A nanosheet of ordered PbSiS₂Te₀.₅Se₁.₅ was studied in HSE, where its calculated smallest direct gap equals 1.337 eV.
PtAu (P4/mmm) (-0.5% biaxial strain in the (110) plane) was studied in PBEsol+SOC, where its density of states within about 0.2 eV of the Fermi level equals 0.736 states/eV per atom and its mean Fermi velocity equals 5.100 10⁵ m/s.
ordered WS₀.₇₅Se₁.₂₅ (P3m1, No. 156) was studied in GFN1-xTB (tight binding), where its volume equals 18 Å³ per atom.
Within SevenNet-l3i5 (machine-learned potential), Ni₂OsSi (Fm3̄m, No. 225) is found to have an elastic constant C11 of 157.8 GPa, an elastic constant C12 of 259.7 GPa and an elastic constant C44 of -111.7 GPa.
Ge₅Si (Imm2, No. 44) was studied in GGA-PBEsol, where its lowest optical phonon at the zone centre (negative if imaginary) equals 76.00 cm⁻¹.
A nanosheet of molybdenum ditelluride (isotropic in-plane strain of -0.5%) was studied in GGA-PBE, where its mean distance to the nearest neighbour equals 2.739 Å, its height between the outermost atoms equals 3.638 Å, its shortest distance from Mo to its first shell of neighbours equals 2.739 Å and its longest distance from Mo to its first shell of neighbours equals 2.739 Å.
Within DFT-LDA, Cs2SnGeCl6 (P4/mmm) is found to have a formation energy of -1.6 eV per atom.
InAuNCl (R3m, No. 160) was studied in LAK (remark: doubtful), where its density of states within about 0.2 eV of the Fermi level equals 0.071 states/eV per atom.
Experimentally, Cr2BaAs2 (I4/mmm) has a band gap of 0 eV (ThCr2Si2 type tetragonal, metallic, no gap). Cr₂BaAs₂ (I4/mmm, No. 139) was studied in optB88-vdW, where its calculated band gap equals 0.0 eV.
Mn₂Fe₂O₇ (Fdd2, No. 43) was studied in r²SCAN, where its net magnetic moment equals 0.0 μB per atom.
Within GGA-PBE, Hf₂CSi (Pmm2, No. 25) is found to have a lattice constant a of 3.040 Å, a lattice constant b of 3.213 Å, a lattice constant c of 6.720 Å, a density of 10.05 g/cm³ and a mean distance to the nearest neighbour of 2.432 Å.
ordered MnSe₀.₅Te₀.₅ (R3m, No. 160) was studied in GGA-PBEsol (remark: not the ground state), where its mean Fermi velocity equals 1.725 10⁵ m/s and its largest spin moment on one atom equals 4.367 μB.
Within GGA-PBE, CoNiGeSi (P21) (-2.4% uniaxial strain along [100]) is found to have a longest distance from Co to its first shell of neighbours of 2.927 Å and a mean transverse strain of 0.862 %.
When WB4 (hexagonal hP10, P63/mmc) is measured, the bulk modulus is 262.5 GPa (single crystal, 295 K, single-crystal X-ray diffraction under pressure to 54 GPa). Within PET-OMat-S (machine-learned potential), tungsten tetraboride (Immm, No. 71) is found to have a bulk modulus of 267 GPa.
NiCo₃Fe₄ (P4/mmm, No. 123) was studied in PET-OMat-S (machine-learned potential), where its volume equals 11 Å³ per atom.
LaLiF₄ (P6̄m2, No. 187) was studied in PBE+D3(BJ), where its calculated smallest direct gap equals 5.088 eV.
Within vdW-DF-C09, vanadium disulfide (P3̄m1, No. 164) is found to have an elastic constant C13 of 20.38 GPa, an elastic constant C33 of 58.92 GPa, an elastic constant C44 of 25.18 GPa and a Poisson's ratio (Hill average) of 0.196.
Within GFN1-xTB (tight binding), a nanosheet of ordered W₀.₂₅Mo₀.₇₅S₂ is found to have a hole mass (harmonic mean over directions) of 1.168 m_e.
As measured, TiO2 (TiO2(B)) has a band gap of 3.0 eV (n-type). TiO2 (P42/nmc) was studied in HSE, where its calculated band gap equals 4.0 eV.
Within GGA-PBEsol, α-Si3N4 (P31c) (-0.8% uniaxial strain along [0001]) is found to have an energy relative to the unstrained cell of 0.844 meV/atom and a uniaxial stress, positive in tension of -3.099 GPa.
Within GGA-PBE, zirconium silicate (Cmmm, No. 65) (in the unit cell of TiSiO₄) is found to have a mean distance to the nearest neighbour of 1.794 Å and a mean distance from the Zr site to its 6 nearest neighbours of 2.016 Å.
Within GGA-PBE, Sr2SeCl2 (Ibam) is found to have a density of 2.967 g/cm³, a mean distance to the nearest neighbour of 2.934 Å, a lattice constant a of 7.853 Å, a lattice constant b of 10.78 Å, a lattice constant c of 8.599 Å and a mean distance from the Se site to its 4 nearest neighbours of 2.992 Å.
ZrCo₂Si₂ (I4/mmm, No. 139) (+3% [001] uniaxial strain, lateral dimensions fixed) was studied in GGA-PBEsol, where its density of states within about 0.2 eV of the Fermi level equals 0.499 states/eV per atom, its energy relative to the unstrained cell equals 11.96 meV/atom and its uniaxial stress, positive in tension equals 9.715 GPa.
Within PET-OMat-S (machine-learned potential), Al₆Ru₄YEu (P6/mmm, No. 191) ([11̄00], [0001] shear strain component = +1.5%) is found to have an energy relative to the unstrained cell of 0.771 meV/atom and a shear stress of 0.941 GPa.